Computed values

formula & space group & system & method & remark & result & measured \\
\hline
NbN & I4$_{1}$md & +1% equibiaxial strain in (100) & DFT (PBE) & - & atomic volume 11 Å^3/atom & unstrained NbN (Fm-3m): volume = 10.50 Å³/atom (diffraction) \\
HgAgNaO$_{2}$ & I4mm & - & MACE-MPA-0 (machine-learned potential) & - & frequency of the lowest Γ-point optical mode (negative values denote imaginary frequencies) 65.38 1/cm & - \\
RhPtO4 & Pmmm & - & DFT (PBE) & - & DOS within ~0.4 eV of E$_{F}$ 0.575 states/eV per atom & - \\
Cd$_{2}$Mg$_{2}$SeTe$_{3}$ & C2 & - & DFT (PBEsol) & - & calculated smallest direct gap 1.367 eV & - \\
Nb$_{2}$PdS$_{6}$ & - & nanosheet, biaxial strain ε$_{∥}$ = +3.6% & DFT (PBEsol) & - & DOS within ~0.2 eV of E$_{F}$ 0.131 states/eV per atom & - \\
ordered Sn$_{0.5}$Si$_{0.5}$O$_{2}$ & Cmmm & shear strain of +4.5% between the [001] and [010] directions & DFT (LDA) & - & low-frequency dielectric constant 13 & - \\
hexagonal NiSb & - & - & DFT (PBEsol) & - & DOS within ~0.2 eV of E$_{F}$ 0.503 states/eV per atom; mean Fermi speed 6.211 10⁵ m/s & - \\
Bi$_{2}$Ba & Cmcm & - & WC & doubtful: it includes the strain energy of another functional's geometry & heat of formation -0.7 eV/atom & - \\
L12 Ag$_{3}$Au & Pm$\bar{3}$m & - & DFT (PBEsol) & doubtful & mean Fermi speed 10.72 10⁵ m/s & - \\
CuMgPCl & R3m & - & PBE+D3(BJ) & - & calculated energy gap 0.0 eV & - \\
TiHfSr$_{2}$O$_{6}$ & P4/mmm & - & GLLB-SC & - & effective mass of electrons 0.91 mₑ & - \\
Al$_{2}$YSc$_{2}$N$_{5}$ & C2/m & - & PET-MAD-S 1.6+D3(BJ) (machine-learned potential) & - & frequency of the lowest Γ-point optical mode (negative values denote imaginary frequencies) -110.1 1/cm & - \\
In$_{2}$AlScN$_{4}$ & P2/m & -1% equibiaxial strain in (001) & DFT (PBE) & - & low-frequency dielectric constant 47 & - \\
cubic perovskite BiAlO$_{3}$ & Pm$\bar{3}$m & - & r²SCAN+SOC & - & atomic volume 11 Å^3/atom & - \\
Eu6Pd6Si17 & I-42m & - & PBE+U & - & largest single-site spin moment (m$_{max}$) 6.680 Bohr magnetons & - \\
alpha-Ti & P63/mmc & - & DFT (LDA) & - & atomic volume 16 Å^3/atom & volume = 17.66 Å³/atom (diffraction) \\
WVO$_{5}$ & Pmn2$_{1}$ & - & DFT (PBE) & - & total magnetic moment per atom 0.1 μB/atom & - \\
Mn2Co4SiSb & R-3m & - & PET-OMat-S (machine-learned potential) & - & frequency of the lowest Γ-point optical mode (negative values denote imaginary frequencies) 131.6 1/cm & - \\
Mg$_{3}$NCl$_{3}$ & Pm$\bar{3}$m & - & PET-OMat-S (machine-learned potential) & - & atomic volume 17 Å^3/atom & - \\
zinc-blende HfN & - & (110)-plane biaxial strain: +2%, cell clamped out of plane & DFT (PBEsol) & - & DOS within ~0.2 eV of E$_{F}$ 0.333 states/eV per atom; mean Fermi speed 7.302 10⁵ m/s; strain energy 15.68 meV/atom; average in-plane normal stress (+ tensile, − compressive) 8.791 GPa & - \\
Ag$_{3}$AsO$_{3}$ & R3c & -2% equibiaxial strain in (0001) & DFT (PBEsol) & - & atomic volume 14 Å^3/atom & - \\
WSSe & - & nanosheet & PBE0@PBE & doubtful & ionization potential 6.4 eV & - \\
A15 V3Ge & Pm-3n & -3% biaxial strain in the (001) plane & PET-OMAD-S (machine-learned potential) & - & atomic volume 13 Å^3/atom & unstrained V3Ge (Pm-3n): volume = 13.55 Å³/atom (diffraction) \\
AlTb$_{3}$ & Pm$\bar{3}$m & under uniaxial strain of -2% in the [111] direction & rSCAN & - & total magnetic moment per atom 4.9 μB/atom & - \\